DFT results

At the PBE level, KBO2 (R-3c, rhombohedral) shows a computed band gap of 4.13 eV.

According to an optimally tuned hybrid with spin-orbit coupling, tetragonal BiOI (cell and ions relaxed in r2SCAN+rVV10) has a computed band gap of 2.32 eV. In experiments on it, the band gap is 1.8 eV (PbFCl type, approximate).

According to r2SCANh, tetragonal spinel LiZnNbO4 (P4_322, tetragonal) has a computed band gap of 4.36 eV.

According to r2SCAN0, BaSnS2 (P2_1/c, monoclinic) (cell and ions relaxed in r2SCAN+rVV10) has a computed band gap of 3.21 eV. When it is measured, the band gap is 2.4 eV (monoclinic).

According to r2SCAN0, orthorhombic Ba2SiO4 (Pnma) (on the r2SCAN structure) has a computed band gap of 7.53 eV.

At the HSEsol level, m-Li2ZrO3 shows a computed band gap of 5.54 eV. As measured, it has a smallest direct gap of 5.5 eV (powder, UV-vis diffuse reflectance).

At the rev-vdW-DF2 level, ZrGeTe4 (Cmc2_1, orthorhombic) shows a computed band gap of 0.19 eV. In experiments on it, the optical gap is 0.5 eV (roughly, an indirect gap, at room temperature, from a Tauc plot, on bulk flakes).

At the HISS level, Ba3Bi2TeO9 (P-3c1, trigonal) (r2SCAN-optimized structure) shows a computed band gap of 3.53 eV.

At the BLYP level, Cd4As2Br3 (Pa-3) shows a computed band gap of 0.76 eV.

According to G0W0@r2SCAN, plus r2SCAN's shift by spin-orbit coupling, M'-YTaO4 (r2SCAN-optimized structure) has a computed band gap of 6.28 eV. When it is measured, the band gap is 5.1 eV (powder, absorption edge and luminescence excitation).

According to mTASK, SnGeS3 (P2_1/c, monoclinic) (cell and ions relaxed in r2SCAN+rVV10) has a computed band gap of 2.30 eV. As measured, SnGeS3 (P21/c) has a band gap of 2.23 eV.

According to LC-ωPBE, spinel ZnCr2Se4 (r2SCAN-optimized structure) has a computed band gap of 5.52 eV. Experimentally, ZnCr2Se4 (Fd-3m) has a band gap of 1.28 eV (cubic normal spinel, single crystal, 300 K, optical).

At the HSEsol level, CuCd(SeO3)2 (P2_1/c, monoclinic) shows a computed band gap of 3.92 eV.

At the optB86b-vdW level, ZnO shows a computed band gap of 0.78 eV. As measured, it has a band gap of 3.3 eV (hexagonal).

At the LDA level, Ca2MgSi2O7 (P-421m) shows a computed band gap of 4.58 eV. Measurements on it find an optical gap of 7.0 eV (roughly, between 10 K and room temperature, from the excitation spectra of Eu²⁺).

According to r2SCAN, corrected for spin-orbit coupling, cubic perovskite CsSnCl3 has a computed band gap of 0.63 eV. When it is measured, the band gap is 2.83 eV (cubic perovskite, powder, 300 K, UV-visible diffuse reflectance).

According to PBE, CaZn2P2 (P-3m1, trigonal) has a computed band gap of 0.87 eV.

At the r2SCANh level, Rb2AgVS4 (Fddd) shows a computed band gap of 2.27 eV.

At the revPBE+D3 level, FeSi-type OsSi (P2_13, cubic) shows a computed band gap of 0.50 eV. When it is measured, the band gap is 0.34 eV (cubic FeSi type, 300 K).

At the r2SCAN0 level, Sm4GaSbS9 (Aea2) (remark: 4f levels left out) shows a computed band gap of 4.02 eV. In experiments on it, the band gap is 2.23 eV (orthorhombic).

According to r2SCAN0, Na2Mg(CO3)2 (R-3, rhombohedral) has a computed band gap of 7.94 eV.

At the HSE06 level, LiBaB9O15 (R-3c, rhombohedral) (r2SCAN-optimized structure) shows a computed band gap of 7.43 eV.

According to HSEsol, orthorhombic BaBr2 (Pnma) has a computed band gap of 5.28 eV.

According to PBEsol-1/2, Ag2PdO2 (Immm, orthorhombic) (r2SCAN-optimized structure) has a computed band gap of 0.82 eV.

At the SCAN level, ErPdBi (F-43m) (remark: 4f levels left out) shows a computed band gap of 0.00 eV.

According to r2SCAN+D4, Ba3P3O10Cl (Pca21) has a computed band gap of 6.08 eV.

At the DD-r2SCANH with spin-orbit coupling level, tetragonal BiOBr (cell and ions relaxed in r2SCAN+rVV10) shows a computed band gap of 3.13 eV. When it is measured, the band gap is 2.75 eV.

According to HSE06, spinel ZnFe2O4 (Fd-3m, cubic) (lattice parameters and atomic positions from r2SCAN+U) has a computed band gap of 2.84 eV. As measured, it has a band gap of 1.96 eV.

At the revPBE+D3 level, pyrite-type OsSe2 shows a computed band gap of 0.00 eV.

According to QSGW with the vertex, InI (Cmcm, orthorhombic) (cell and ions relaxed in r2SCAN+rVV10) has a computed band gap of 2.01 eV.

According to r2SCAN0, elpasolite Cs2NaFeCl6 (using the Hubbard-U-corrected r2SCAN-rVV10 structure) has a computed band gap of 4.34 eV. Experiment gives it a band gap of 2.07 eV.

At the CAM-B3LYP level, Cu4O3 (I41/amd) (on the r2SCAN structure) shows a computed band gap of 5.70 eV. Experimentally, Cu4O3 (I41/amd) has an optical gap of 1.37 eV (the onset of strong absorption, above a weaker tail, at room temperature, by optical absorption, on a film).